DFT results

We ran r2SCAN meta-GGA on bcc V (+1% biaxial strain parallel to (001)) and found that its basal-plane resistivity scaling figure of merit (ρ_0λ) is 3.630 10⁻¹⁶ Ω m², its product of resistivity and electron mean free path along the c direction is 3.483 10⁻¹⁶ Ω m², its elastic strain energy is 1.991 meV per atom and its avg. in-plane stress (+ = tension) is 2.500 GPa.
We ran GGA-PBEsol on cadmium thiogallate (CdGa2S4) and found that its C44 is 34.14 GPa, its Poisson's ratio (Hill) is 0.267, its aggregate compressional wave velocity V_P is 4.194 km s⁻¹, its transverse elastic wave velocity in the polycrystal is 2.366 km s⁻¹ and its elastic Debye temperature θ_D is 279.1 K. Experiment gives CdGa2S4 (phase not stated) a Debye temperature of 394 K (100 K, calorimetric, effective value from heat capacity at the stated temperature).
When Si2As2O (Cmc21) is calculated with GGA-PBE (remark: without LO-TO splitting), the maximum zone-center phonon frequency (no LO-TO splitting) is 829 cm⁻¹.
When Sc3InB (Pm-3m) (on the lattice of Sc3InN) is calculated with GGA-PBEsol, the electronic density of states near the Fermi level (within about 0.2 eV) is 0.930 states/eV per atom.
When TiGe (P63/mmc) is calculated with DFT-LDA, the electronic density of states near the Fermi level (within about 0.2 eV) is 0.270 states/eV per atom.
When B2 LuHg is calculated with PET-OMAD-S (machine-learned potential), the bulk modulus is 75 GPa.
When K (Im-3m) is calculated with MACE-MPA-0 (machine-learned potential), the average volume per atom is 75 A^3/atom. In experiments on it, the volume is 72.23 Å³/atom (78 K, diffraction).
When TlSe-type TlInS2 is calculated with r2SCAN meta-GGA, the calculated band gap is 1.2 eV. When TlInS2 (C2/c) is measured, the band gap is 2.2 eV (indirect).
We ran HSE06@PBE on vacancy-ordered double perovskite Cs2TeI6 (+2.4% biaxial strain parallel to (001), zero out-of-plane strain) and found that its calculated band gap is 1.8 eV. When unstrained Cs2TeI6 (Fm-3m) is measured, the band gap is 1.5 eV (powder, 300 K, UV-vis absorption).
When A15 Nb3Ir is calculated with GGA-PBEsol, the average volume per atom is 17 A^3/atom. Measurements on it find a volume of 16.92 Å³/atom (diffraction).
When Rb2Sb2Al2O7 (P-3m1) is calculated with GGA-PBEsol, the mass density is 4.105 g/cm^3, the mean nearest-neighbour distance is 1.985 angstrom, the cell parameter a is 5.687 angstrom, the c lattice constant is 8.382 angstrom and the ⟨d⟩ from the Rb site to its 9 NNs is 3.042 angstrom.
We ran GGA-PBEsol on cubic ZnTe (P = 2 GPa) and found that its average volume per atom is 27 A^3/atom. Experiment gives ZnTe (F-43m) at ambient pressure a volume of 28.08 Å³/atom (diffraction).
We ran GGA-PBEsol on Ga2AlP3 (P3m1) and found that its C13 is 42.45 GPa, its C33 is 171.6 GPa, its C44 is 44.41 GPa, its Poisson's ratio (Hill) is 0.254, its empirical Vickers hardness estimate is 7.607 GPa and its aggregate compressional wave velocity V_P is 6.560 km s⁻¹.
When BeTe (F-43m) (-1% uniaxial strain along [111]) is calculated with RPBE+D3, the calculated band gap is 3.0 eV. In experiments on unstrained BeTe (F-43m), the band gap is 2.8 eV.
We ran DFT-LDA on Ca3Ga3SnGe2H3 (R3) and found that its E_form is -0.5 eV per atom.
We ran PET-OMAD-S (machine-learned potential) on Sc4Ag3Rh (Im-3m) and found that its E_form is -0.4 eV per atom.